Calculated properties

CCaGaSc$_2$ in P4/mmm
functional: r2SCAN, for the best-conducting or the mean polarisation
lowest plasmon excitation energy (polarization-averaged or polarized along the best-conducting direction): 13.42 eV

Cl$_4$Ga$_2$H$_2$N in P1
functional: the Bethe-Salpeter equation (on r2SCAN's bands)
S$_1$ exciton binding energy (BSE): 0.821 eV
energy offset ΔE of the lowest optically bright exciton from the lowest singlet state: 0.000 meV
first bright exciton's total oscillator strength: 1.44 per nm³
oscillator strength f of the lowest-energy bright exciton, maximized over light polarization: 4.3 per nm³
ΔE$_{ST}$: 1093.7 meV

ScSi$_2$Zr in Amm2
functional: r2SCAN
average volume per atom: 17.8 A^3/atom

BaSr in P-6m2
functional: PBEsol
magnetization M: 0.00 μB/atom

CuGeZr$_4$ in I422
functional: r2SCAN
formation energy: -0.44 eV per atom

CdNa$_6$Te$_4$ in P6$_3$mc
functional: r2SCAN+rVV10, for one domain at 0 K
absolute c-axis piezoelectric strain coefficient d$_{33}$: 21.9 pC/N

Os$_2$ScSi$_2$ in I4/mmm
functional: r2SCAN+rVV10
highest zero-field quadrupole resonance frequency of scandium-45: 4.47 MHz

As$_2$Be$_2$Na in I4/mmm
functional: PBEsol
magnetization M: 0.00 μB/atom

Ir4BeAl3 in Im-3m
functional: PBEsol
formation energy: -0.85 eV per atom

LiWO$_3$(OH)·H$_2$O in P2$_1$
functional: r2SCAN+rVV10
average volume per atom: 9.2 A^3/atom

high-temperature BaGeO$_3$
functional: HSE06
calculated band gap: 5.54 eV

K$_3$O$_7$ScSi$_2$ in P6$_3$/mmc
functional: r2SCAN
electronic part of the relative permittivity (ε$_{el}$): 2.76
lowest optic-mode frequency ω$_{opt}$,min: 22 cm-1
highest Γ-point phonon frequency including LO–TO splitting: 1091 cm-1
reciprocal effective permittivity for polarons (1/ε∞ − 1/ε0): 0.245

LuYS2 in P4/mmm
functional: r2SCAN
room-temperature resistivity: 27.1 μΩ-cm

RbTl$_7$ in P4/mmm, element: Rb
functional: PET-MAD, harmonic (on a structure that the potential relaxed and DFT didn't)
MLIP-predicted lowest ω$_{opt}$(Γ) (< 0 if imaginary): -6 cm-1
MLIP highest zone-center phonon frequency without the non-analytical correction: 91 cm-1
lowest phonon frequency at cell-doubling wavevectors from a machine-learning potential (negative if imaginary): 5 cm-1
MLIP minimum phonon frequency ω$_{min}$ (negative if imaginary, otherwise 0): -6 cm-1
maximum phonon frequency (machine-learning potential): 99 cm-1

CaCd$_2$ in P6$_3$/mmc
functional: r2SCAN
solar absorptance of a flat surface: 28 %
−Re(ε)/Im(ε) at a wavelength of 555 nm: 0.80
reflectivity at 555 nm: 68 %
light transmittance τ$_v$ of a layer of thickness 10 nm under daylight illumination: 30 %
variation of reflectance R with polarisation at 555 nm: 7 points

AsGeLa$_2$Pd$_2$ in P-6m2
functional: PBEsol
room-temperature resistivity: 87.6 μΩ-cm

CuSScTe in P2$_1$/m
functional: r2SCAN
mass per unit volume: 4.71 g/cc
energy above the convex hull of competing phases: 37 meV per atom
E$_{coh}$ per atom: 4.49 eV per atom

O$_2$Sc$_2$Se$_{11}$Ta$_4$ in C2/m
functional: r2SCAN+rVV10
mass per unit volume: 6.40 g/cc
energy above the convex hull of competing phases: 124 meV per atom
E$_{coh}$ per atom: 5.43 eV per atom

BIrO$_3$ in R-3c
functional: r2SCAN
mass per unit volume: 9.05 g/cc
energy above the convex hull of competing phases: 102 meV per atom
E$_{coh}$ per atom: 5.96 eV per atom

alpha-MnTe in P63/mmc
functional: HSE06
formation energy: -0.71 eV per atom
experiment: formation enthalpy = -109 kJ/mol, or -0.563 eV per atom (at 298 K, from electromotive forces at 300–450 K)

CuSbTi in Cmcm
functional: r2SCAN+rVV10
formation energy: -0.22 eV per atom

BaNiPbSn$_3$ in Cmcm
functional: r2SCAN
energy above the convex hull of competing phases: 64 meV per atom
DOS(E$_F$): 0.50 per eV per atom

FIrLi$_2$ in R-3m
functional: r2SCAN
mass per unit volume: 8.88 g/cc
DOS(E$_F$): 0.27 per eV per atom

1T-SiTe$_2$
functional: r2SCAN+D4, from the Fermi surface
average plasma frequency ω$_p$: 3.37 eV